r²SCAN+rVV10 predicts that SrPbTeO6 (P312) has an average electron effective mass of 0.43 mₑ.

DFT-PBEsol predicts that TaAuNi2 (I4/mmm) has an incompressibility of 233 GPa.

HISS gives CuYGe (P6_3mc) (remark: without LO-TO splitting) a highest Γ-point phonon frequency of 235 cm^-1.

DFT-HSE06 gives TiMoN2 (P312) an average volume per atom of 9.6 Å3/atom.

DFT-PBEsol predicts that ErPtP (F-43m) (remark: without LO-TO splitting) has a highest Γ-point phonon frequency of 184 cm^-1.

HSEsol gives CoCu2Al3 (C2/m) an average volume per atom of 12.1 Å3/atom.

DFT-PBEsol predicts that Ti2NbGe3 (P-6m2) has a D(E) averaged from about 0.2 eV below to about 0.2 eV above E_F of 0.613 states/eV per atom, a direction-averaged ω_p of 4.916 eV, an intraband plasma frequency ω_p (E ∥ ab) of 5.647 eV, a c-axis Drude plasma frequency of 2.954 eV, a (ρλ)_avg over directions of 11.47 10⁻¹⁶ Ω m² and a (ρλ)_ab of 8.870 10⁻¹⁶ Ω m².

DFT-PBEsol predicts that ordered Hg0.25Zn0.75S (Amm2) has a calculated min. direct gap of 1.020 eV.

DFT-PBEsol gives SrLi2PtPb (I4mm) a D(E) averaged from about 0.2 eV below to about 0.2 eV above E_F of 0.399 states/eV per atom, a G_VRH of 19.62 GPa, an isotropic Young's modulus in the Voigt–Reuss–Hill (VRH) scheme of 50.23 GPa, an elastic constant C11 of 52.77 GPa, an elastic constant C12 of 29.35 GPa and an elastic constant C13 of 31.10 GPa.

DFT-PBEsol gives MgAg2SiS4 (P-42m) an incompressibility of 67 GPa.

MS2 predicts that Sc3Rh2In3 (P-62m) has a formation energy from the elements of -0.69 eV per atom.

DFT-r2SCAN predicts that V-phase Sc2AlSi2 has an intrinsic resistivity at 300 K of 26.6 μΩ cm.

DFT-r2SCAN predicts that In2Ga5As6Sb (R3m) has an average volume per atom of 25.2 Å3/atom.

MACE-MPA-0 (machine-learned potential) gives Sr2PbO4 (I4/mmm) an average volume per atom of 16.7 Å3/atom. As measured, Sr2PbO4 (Pbam) has a volume of 15.47 Å³/atom (diffraction).

DFT (LDA) predicts that γ-GaSe (+1.6% [11-20] uniaxial strain) has a lowest zone-centre optic mode frequency (negative when imaginary) of 56.14 cm^-1.

optPBE-vdW predicts that BaLaZr2O6 (P4/mmm) has a formation energy from the elements of -3.48 eV per atom.

DFT-r2SCAN gives Si2Se3O (C2) a calculated band-gap energy of 2.90 eV.

DFT-HSE06 gives In5AlAs6 (R3) a calculated min. direct gap of 0.774 eV.

DFT-HSE06 predicts that CdZn3S3Te (P3m1) (at 2 GPa) has a ΔV/V_0 of -3.029 %.

DFT-r2SCAN predicts that K2CdGeTe4 (I-4) has a lowest zone-centre optic mode frequency (negative when imaginary) of 27.17 cm^-1, an average ε_∞ of 6.028 and a directionally averaged long-wavelength refractive index of 2.455.

DFT-PBEsol gives BeZnGe2N4 (I-4) a formation energy from the elements of -0.49 eV per atom.

vdW-DF3-opt1 gives KGeP (P3m1) a direction-averaged hole mass m_h (harmonic mean) of 0.321 mₑ.

HSE06+D3(BJ) gives GaS (R3m) a calculated band-gap energy of 2.35 eV. Experiment gives GaS (3-layer polytype, R3m) a band gap of 2.53 eV (nanostructure, optical).

DFT-PBEsol gives HfNb3Ru2 (P4/mmm) a D(E) averaged from about 0.4 eV below to about 0.4 eV above E_F of 1.046 states/eV per atom, a highest Γ-point phonon frequency of the simulation cell of 219.9 cm^-1 and a mixing enthalpy with respect to P4/mmm Hf2Ru and P4/mmm Nb2Ru of 105.4 meV atom⁻¹.